Computed values

ilmenite-type SnMgO<sub>3</sub> [R-3, #148]
functional: DFT (r2SCAN)
remark: without LO-TO splitting
highest zone-center phonon: 640 cm-1

Ba4IrO6 [R-3c]
functional: DFT (r2SCAN)
remark: without LO-TO splitting
highest zone-center phonon: 536 cm-1

CdBiSe<sub>2</sub>Br [Pnma, #62]
functional: r2SCAN+rVV10
remark: without LO-TO splitting
highest zone-center phonon: 203 cm-1

La<sub>2</sub>CF<sub>2</sub> [P-3m1, #164]
functional: DFT (r2SCAN)
remark: without LO-TO splitting
highest zone-center phonon: 470 cm-1

RuErSr<sub>2</sub>O<sub>6</sub> double perovskite
functional: DFT (r2SCAN)
remark: without LO-TO splitting
highest zone-center phonon: 771 cm-1

GdScO3 [Pnma]
functional: DFT (PBEsol)
remark: without LO-TO splitting
highest zone-center phonon: 654 cm-1
experiment: highest zone-centre phonon = 669 cm⁻¹ (single crystal, polarized Raman scattering at room temperature)

SnGaBaH [P3m1, #156]
functional: DFT (r2SCAN)
remark: without LO-TO splitting
highest zone-center phonon: 1229 cm-1

NaInCr<sub>2</sub>O<sub>8</sub>·2H<sub>2</sub>O [C2/m, #12]
functional: DFT (r2SCAN)
remark: has imaginary modes; without LO-TO splitting
highest zone-center phonon: 3403 cm-1

huebnerite manganese tungstate
functional: r2SCAN+U
remark: without LO-TO splitting
highest zone-center phonon: 872 cm-1
experiment: highest zone-centre phonon = 885 cm⁻¹ (wolframite, 298 K, highest Raman-active mode, Ag; infrared modes not listed, Raman spectroscopy)

RbSeH [P2<sub>1</sub>/m, #11]
functional: r2SCAN+rVV10
remark: without LO-TO splitting
highest zone-center phonon: 2353 cm-1

MnFe6Ge6 [P6/mmm]
functional: DFT (r2SCAN)
remark: without LO-TO splitting
highest zone-center phonon: 333 cm-1

WSeS [P-3m1, #164]
functional: r2SCAN+rVV10
remark: without LO-TO splitting
highest zone-center phonon: 425 cm-1
experiment: WSeS (P3m1): highest zone-centre phonon = 422 cm⁻¹ (film, 1 layer, 10 K, Raman)